With PBEsol, we obtain for Rb₂SBr₃I₃ in No. 160 (shear strain of +3% between the [0001] and [1-100] directions) a calculated direct band gap of 0.932 eV.
With PBE, we obtain for InCu₇O₄ in No. 10 (+3% [001] uniaxial strain) a mean atomic volume of 14.7 Å³/atom.
Calculations on La₂AgZnSb₄ in No. 115 with RPBE yield a density of states within about 0.2 eV of the Fermi energy of 0.203 states/eV per atom.
Measurements on unstrained RuBr3 (P63/mcm) find a volume of 26.69 Å³/atom (293 K, diffraction). Calculations on RuBr₃ in No. 193 ((0001) in-plane biaxial strain of -1.2%) with LDA yield a mean atomic volume of 22.7 Å³/atom.
With r2SCAN, we obtain for a sheet of TiSn₃S₈ (with the lattice vectors of ZrSn₃S₈) a CBM effective mass of 0.48 m₀.
With PBE, we obtain for NiCoCu₂In₂ in No. 187 a ΔHf of 0.11 eV atom⁻¹.
Calculations on a sheet of CdSe with PET-OMAD-S (machine-learned potential) yield an in-plane ⟨Y2D⟩ of 25.90 N/m.
With PBEsol, we obtain for WIr3O8 in C2/m an a of 9.140 Å, a unit-cell parameter b of 6.271 Å, a c lattice constant of 4.516 Å, a calculated density of 11.40 g cm⁻³, an avg. NN distance rNN of 1.961 Å and a lattice angle β of the conventional cell of 90.50 °.
Calculations on Hf₂Ti₂VN₅ in No. 12 ((001) in-plane biaxial strain of -1%) with r2SCAN yield a mean atomic volume of 10.2 Å³/atom.
Calculations on cubic perovskite CaHfO₃ in No. 221 (pressurized to 1.5 GPa) with r2SCAN yield a calculated density of 6.625 g cm⁻³.
With PET-OMAD-S (machine-learned potential), we obtain for Sc3BPb in Pm-3m a bulk modulus B0 of 80 GPa.
Calculations on Sr₂RuGeO₆ in No. 87 (with the lattice vectors of Sr₂RuSnO₆) with PBEsol yield a density of states within about 0.2 eV of the Fermi energy of 0.369 states/eV per atom, a DOS spin polarization near EF of -94.84 % and a highest spin magnetic moment among all atomic sites of 1.361 μ_B.
In experiments on GeO2 (P42/mnm), the electronic permittivity is 4.4 (along c). With PBEsol, we obtain for α-quartz GeO2 in P3221 a lowest optical-branch frequency at the BZ center (negative for an imaginary mode) of 118.5 cm^-1 and a mean high-frequency relative permittivity of 3.177.
Calculations on Mn₃SeTe₂ in No. 44 with PBEsol yield a mean atomic volume of 28.2 Å³/atom.
With rev-vdW-DF2, we obtain for ZrSiCSn in No. 160 (with the lattice vectors of PbSiCSn) an avg. NN distance rNN of 2.458 Å and an avg. NN distance at the Zr site (7 neighbors) of 2.813 Å.
With PBEsol, we obtain for BaAl₂Te₄ in No. 97 (remark: without LO-TO splitting) a maximum zone-center phonon frequency (no LO-TO splitting) of 344 cm^-1.
Experimentally, VC (NaCl type, Fm-3m) at ambient pressure has a band gap of 0 eV (a metal, no gap). With LDA, we obtain for rock-salt VC in Fm-3m (at 10 GPa) a calculated VBM–CBM gap of 0.00 eV.
Calculations on FePdNi₂ in No. 160 (-3% [0001] uniaxial strain) with r2SCAN+rVV10 yield a net spin moment of 1.20 Bohr magnetons per atom.
With WC, we obtain for SnGeS2 in R3m a calculated direct band gap of 0.342 eV.
Calculations on Hg₃S₂Se in No. 156 (pressurized to 6 GPa) with LDA (remark: without LO-TO splitting) yield a maximum zone-center phonon frequency (no LO-TO splitting) of 315 cm^-1.
Calculations on Al2SeS in P3m1 (P3m1 order with 33% unlike pairs) with LDA (remark: doubtful: it includes the strain energy of another functional's geometry) yield a total energy with respect to the P-6m2 configuration with 33% unlike-atom pairs of 0.168 meV/atom.
With PBE+D3(BJ), we obtain for In2SeS in R3m a hole eff. mass (directional harmonic avg.) of 0.170 m₀, an isotropic shear modulus μ (Hill approximation) of 15.58 GPa, an E_VRH of 39.57 GPa, an elastic stiffness constant C11 of 69.17 GPa and an elastic stiffness constant C12 of 22.58 GPa.
With PBEsol, we obtain for KBiHf₂O₆ in No. 25 (+3% [100] uniaxial strain) a longest center-to-vertex distance in the O coordination polyhedron of 2.756 Å and an average lateral strain of -0.592 %.
With LDA, we obtain for SbB3N4 in Pmm2 (remark: doubtful: it includes the strain energy of another functional's geometry) a ΔHf of -0.18 eV atom⁻¹.
Measurements on unstrained In2S3 (β, I41/amd) find a band gap of 2.0 eV. With BLYP, we obtain for In₂S₃ in No. 167 ((0001) in-plane biaxial strain of +2.4%) a calculated VBM–CBM gap of 0.00 eV.
With MS2, we obtain for Ag₂V₃S₆Te in No. 189 (+1.2% [1-100] uniaxial strain) a density of states within about 0.4 eV of the Fermi energy of 0.455 states/eV per atom.
Calculations on ordered Hf₀.₇₅Zr₀.₂₅ in No. 25 ((010) in-plane biaxial strain of +2.4%) with PBEsol yield a longest center-to-vertex distance in the Hf coordination polyhedron of 3.256 Å and a strain perpendicular to the (010) plane of -1.718 %.
Calculations on ordered AlSb₀.₂₅As₀.₇₅ in No. 215 ((001) in-plane biaxial strain of -0.75%) with HSE06@PBE yield a calculated direct band gap of 1.309 eV.
When AgAl (R-3m) is measured, the volume is 17.18 Å³/atom (diffraction). Calculations on AgAl in P-6m2 with PBEsol yield a mean atomic volume of 16.2 Å³/atom.
Calculations on PtSc2SnO6 in P-6m2 with PBEsol yield a mean atomic volume of 12.5 Å³/atom.
With LDA, we obtain for Pt₃Hg₃ZnSn in No. 25 a mean atomic volume of 17.6 Å³/atom.
Calculations on FeRu₃Zn₂Ge₂ in No. 107 with PBE yield a mean atomic volume of 13.7 Å³/atom.